Simulation summary

Formula  Space group  System  measured  Method  Remark  Net moment [μB per atom]
Cr₂InCl₆(101̄1) surface  P3̄1m  12.7 Å film  -  r²SCAN+rVV10  -  0.78
MnSb2O6  P-31m  -  saturation moment per atom = 0.5444 μB (powder, in a saturating field, 2.4 K, pulsed-field magnetisation up to 25 T)  N12  -  0.56
IrCoGa2  P4/mmm  (110) surface, 8.3 Å film  -  LDA  -  0.00
Zr₄VCN₄(110) surface  I4mm  9.0 Å film  -  PBEsol  doubtful: the cells may be in different spin or electronic states, so their differences needn't come from the stated change  0.01
GdLa2O3  P-3m1  -  -  HSEsol  -  1.18
BaTiNiAs₂  -  (100) thin film, about 12 Å thick, with Hf for the outermost Ti  -  HSE06  -  0.00
InSnCrF₆  P3  -  -  HSEsol  -  0.33
NbCrTe5  P21/m  (010) surface, 5.7 Å film  -  HSE06  -  0.43